DFT results

| formula | functional | formation energy [eV per atom] | experimental value |
|---|---|---|---|
| cubic Laves phase Pt2Gd | vdW-DF2 | -1.11 | formation enthalpy -299.9 kJ/mol (powder, direct synthesis calorimetry) |